First-principles data

Formula & Space group & System & Method & Remark & Result & experimental value \\
\hline
Sc3Au2Zn4 & C2/m & - & SevenNet-0 (machine-learned potential) & - & shear modulus (Hill average) 19.69 GPa; Young's modulus (Hill average) 55.19 GPa; Poisson's ratio (Hill average) 0.401; longitudinal speed of sound in a polycrystal 3.863 km/s; transverse speed of sound in a polycrystal 1.568 km/s; elastic Debye temperature 200.9 K & - \\
zinc-blende BeSe & - & ε_biax = -2% in the (111) plane & PBEsol & - & volume 16 Å³ per atom & - \\
K2TaBr6 & Fm-3m & - & WC & - & theoretical band gap 0.0 eV & - \\
SrPbNb4O12 & P2/m & - & optB88-vdW & - & theoretical smallest direct gap 3.005 eV & - \\
TaW6Al & P4/mmm & - & r2SCAN & - & lattice constant a 4.489 Å; lattice constant c 6.369 Å; density 16.96 g/cm³; mean distance to the nearest neighbour 2.749 Å & - \\
Li2SiS3 & Cmc21 & - & HSE06 & - & theoretical band gap 4.2 eV & - \\
SrSn3Ti4O12 & Amm2 & at 12 GPa & GW (G0W0 from r²SCAN) & - & theoretical band gap 2.4 eV & - \\
Co3Pd2Pt3 & P3m1 & - & optB88-vdW & - & net magnetic moment 0.9 μB per atom & - \\
NbPd & P4/nmm & - & r2SCAN & - & lattice constant a 3.311 Å; lattice constant c 6.038 Å; density 10.00 g/cm³; mean distance to the nearest neighbour 2.704 Å & - \\
Cd8Mg2SeSTe8 & P1 & pressure: 6 GPa & r2SCAN & - & hole mass (harmonic mean over directions) 0.286 m_e & - \\
Ca2Cu3Ga & R-3m & - & r2SCAN & - & density 5.314 g/cm³; mean distance to the nearest neighbour 2.800 Å; lattice constant a 5.343 Å; lattice constant c 12.91 Å; mean distance from the Cu site to its 12 nearest neighbours 2.889 Å & - \\
Sc6TeO12 & R-3 & - & MACE-MPA-0 (machine-learned potential) & - & formation energy -3.2 eV per atom & - \\
Ir2PtNi & Cmcm & - & optB88-vdW & doubtful: it includes the strain energy of another functional's geometry & formation energy 0.1 eV per atom & - \\
TaMnIr6 & P4/mmm & ++− spin pattern & WC & - & net magnetic moment 0.1 μB per atom & - \\
Te & Pnnm & - & HSE06+D3(BJ) & - & theoretical band gap 0.7 eV & Te (P3121): band gap = 0.33 eV \\
PbMgSeTe & P2/m & - & vdW-DF2 & - & formation energy -0.8 eV per atom & - \\